Calculated properties

Ta2O5 (ditantalum pentoxide) in No. 12, -1% biaxial strain parallel to (100) / GGA-PBE / average volume per atom: 18 Å³/atom; vs experimental value: unstrained Ta2O5 (Pmmm): volume 12.73 Å³/atom (diffraction)